DFT results

Calculations on AlAgSSe (#160) with revPBE+D3(BJ) (remark: without LO-TO splitting) yield a highest zone-center phonon frequency of 543 cm-1. With B3LYP, we obtain for CrSi2 (P6422) (at 4.5 GPa) a calculated smallest direct gap of 1.857 eV. Measurements on CrSi2 (P6222) at ambient pressure find a smallest direct gap of 0.67 eV (optical absorption). Calculations on ruthenium cobalt nickel silicide (Ru2CoNiSi8) (#166) with SevenNet-0 (machine-learned potential) yield a lowest optical phonon at the zone centre (negative if imaginary) of 26.08 cm⁻¹. With DFT-PBEsol, we obtain for Zn4SeS3 (#215) (at a pressure of 5 GPa) a volume of 19 Å³/atom. With DFT-r2SCAN, we obtain for rock-salt RbI (#225) a hole mass (harmonic mean over directions) of 1.215 m_e and a melting point of 805.6 K. Experiment gives RbI (Fm-3m) a melting point of 920 K (evaluated literature value). With HSE06+D3(BJ)-ATM, we obtain for a 2D sheet of Sb2TaNbS8 a work function of 5.6 eV. With DFT-PBE, we obtain for wurtzite ZnS (#186) (biaxial ε∥ = +1%, (10-10) plane) a lattice constant c of 6.371 Å, a density of 3.956 g/cm³, a mean distance to the nearest neighbour of 2.361 Å, a shortest distance from Zn to its first shell of neighbours of 2.361 Å, a longest distance from Zn to its first shell of neighbours of 2.377 Å and a strain normal to the (10-10) plane of -0.765 %. When unstrained ZnS (wurtzite 2H, P63mc) is measured, a = 3.81, c = 6.24 Å and the density is 4.09 g/cm³ (X-ray density). Calculations on tin silicide (Sn5Si9) (#160) with PET-OMAD-S (machine-learned potential) yield an elastic constant C44 of 28.42 GPa. Calculations on MnCoPd3Ni3 (P-4m2) (-3% biaxial strain in the (001) plane, other dimensions held) with CHGNet 0.3.0 (machine-learned potential) yield an energy relative to the unstrained cell of 24.84 meV/atom and a mean in-plane stress, positive in tension of -11.53 GPa. With HSE03, we obtain for magnesium cobalt oxide (MgCoO2) (#31) (biaxial ε∥ = +2%, (010) plane) a net magnetic moment of 0.8 μB/atom. With PBEsol+U, we obtain for AlCuAsCl (#160) ((0001) in-plane biaxial strain of +2.4%, no out-of-plane cell relaxation) a calculated smallest direct gap of 1.471 eV. With DFT-PBEsol, we obtain for WTi2SiO8 (Pm) a density of states within about 0.4 eV of the Fermi level of 0.343 states/eV per atom.